DFT results

1. 1T-TaS2 (0001) (P-3m1, trigonal): rev-vdW-DF2 E_vac − EF 5.3 eV [experiment: TaS2 (P-3m1): work function = 5.2 eV]
2. Tc5Si3 (2 1 1) (I4/mcm, tetragonal): PBEsol E_vac − EF 4.8 eV
3. Ca2Pd5P2 (1 1 3) (P4/mmm, tetragonal): r²SCAN E_vac − EF 3.8 eV
4. Cu3Ga (Pmmn), (100) surface: r²SCAN E_vac − EF 4.9 eV
5. LuBiO2 (01-18) (R-3m, rhombohedral): r²SCAN E_vac − EF 3.3 eV
6. Ni3RhGe4 (P21/m), (10-2) surface, no spin: RPBE E_vac − EF 4.6 eV
7. TiPd2Cu (1 0 0) (Pmmn, orthorhombic): r²SCAN E_vac − EF 4.5 eV
8. GaZr6N3 (1 0 0) (P2_1/m, monoclinic): r²SCAN E_vac − EF 3.8 eV
9. Zr4CN3 (01-15) (R-3m, rhombohedral): r²SCAN E_vac − EF 3.0 eV
10. NiPtAl2 (1 1 0) (P4/mmm, tetragonal), ISPIN = 1: r²SCAN E_vac − EF 4.9 eV
11. Ti8Hg4CN3 (P-3m1), (10-12) surface: r²SCAN E_vac − EF 3.7 eV
12. Pd5PtSi (1 1 3) (P4/mmm, tetragonal): r²SCAN E_vac − EF 5.0 eV
13. La2Pt3GaSi4 (1 2 1) (Ibam, orthorhombic): r²SCAN E_vac − EF 3.0 eV
14. PrPdSb2 (1 0 3) (P4/nmm, tetragonal): r²SCAN E_vac − EF 4.1 eV
15. Er3Sb2Se (Immm), (103) surface: r²SCAN E_vac − EF 3.3 eV
16. Ni2B (2 1 1) (I4/mcm, tetragonal), ISPIN = 1: PBEsol E_vac − EF 5.3 eV
17. Fe8Co (3 0 1) (I4/mmm, tetragonal): r²SCAN E_vac − EF 4.9 eV
18. LaGe2 (P6/mmm), (10-11) surface: r²SCAN E_vac − EF 3.8 eV
19. NiAs-type VP (P63/mmc), (10-11) surface: r2SCAN+rVV10 E_vac − EF 4.2 eV
20. WIr2 (0 0 1) (Cmcm, orthorhombic): r²SCAN E_vac − EF 5.2 eV
21. ZrTa5C5 (1 0 1) (C2/m, monoclinic): r²SCAN E_vac − EF 3.6 eV
22. Pd2HfGa (11-21) (P6_3/mmc, hexagonal): r²SCAN E_vac − EF 4.4 eV
23. HfPtZn (1 0 2) (Pnma, orthorhombic): PBEsol E_vac − EF 3.9 eV
24. RhSi (0 0 1) (P2_1/c, monoclinic): r²SCAN E_vac − EF 4.6 eV
25. TmTaGe (0 0 1) (P4/nmm, tetragonal): r²SCAN E_vac − EF 2.3 eV
26. Ta2VC2 (01-18) (R-3m, rhombohedral): r²SCAN E_vac − EF 3.8 eV
27. Pt5Be4Cd (0 0 1) (P4/mmm, tetragonal): r²SCAN E_vac − EF 3.2 eV
28. In2SbTe3 (Immm), (103) surface: RPBE E_vac − EF 4.3 eV
29. Th2Tl (3 3 2) (I4/mcm, tetragonal): PBEsol E_vac − EF 3.6 eV
30. Ni5Si (1 3 1) (Cmmm, orthorhombic): r²SCAN E_vac − EF 5.0 eV
31. Ta8Mn (1 0 0) (I4/mmm, tetragonal): r²SCAN E_vac − EF 3.8 eV
32. monoclinic NbTe2 (2 0 -1): rev-vdW-DF2 E_vac − EF 5.0 eV